{"compound": "rhombohedral Ga2AlB2As5", "space_group": "R3m", "system": "R3m ordering, 30% unlike pairs", "method": "PBEsol", "average volume per atom [Å^3/atom]": 19.0}
{"compound": "tetragonal Fe4CuAl5", "space_group": "P4/mmm", "method": "PBEsol", "average volume per atom [Å^3/atom]": 11.8}
{"compound": "hexagonal BaAl2O4", "space_group": "P6_322", "system": "(0001)-plane biaxial strain: -2.4%", "method": "optPBE-vdW", "average volume per atom [Å^3/atom]": 14.7, "experimental value": "unstrained BaAl2O4 (P6322): volume 14.88 Å³/atom (diffraction)"}
{"compound": "cubic Xe", "space_group": "Fm-3m", "method": "r2SCAN+D4", "average volume per atom [Å^3/atom]": 62.2}
{"compound": "C54 RuAl2", "system": "under uniaxial strain of +3.6% in the [010] direction", "method": "PET-OMat-S+D3(BJ) (machine-learned potential)", "average volume per atom [Å^3/atom]": 13.9}
{"compound": "monoclinic BeZnSe2", "space_group": "Pm", "method": "PBEsol", "remark": "doubtful: it relaxed to a cell whose proportions differ from the given one's by over 8%", "average volume per atom [Å^3/atom]": 19.6}
{"compound": "monoclinic HfZrS3Se", "space_group": "Pm", "method": "vdW-DF2", "average volume per atom [Å^3/atom]": 25.6}
{"compound": "triclinic SrCu2AsF8", "space_group": "P-1", "method": "r2SCAN", "average volume per atom [Å^3/atom]": 13.7}
{"compound": "orthorhombic Ni3Cu3Ga2", "space_group": "Pmmm", "method": "PBEsol", "average volume per atom [Å^3/atom]": 11.4}
{"compound": "tetragonal Cu4Zn5", "space_group": "I4/mmm", "system": "(001)-plane biaxial strain: +1%", "method": "r2SCAN", "average volume per atom [Å^3/atom]": 12.7}
{"compound": "Sn2TiO4", "space_group": "P42/mbc", "system": "-1.5% uniaxial strain along [110]", "method": "PET-OMAD-S (machine-learned potential)", "average volume per atom [Å^3/atom]": 14.9}
{"compound": "wurtzite CdS", "space_group": "P63mc", "system": "+1% uniaxial strain along [1-100]", "method": "Stillinger-Weber (force field)", "average volume per atom [Å^3/atom]": 25.0, "experimental value": "unstrained CdS (P63mc): volume 25.12 Å³/atom (diffraction)"}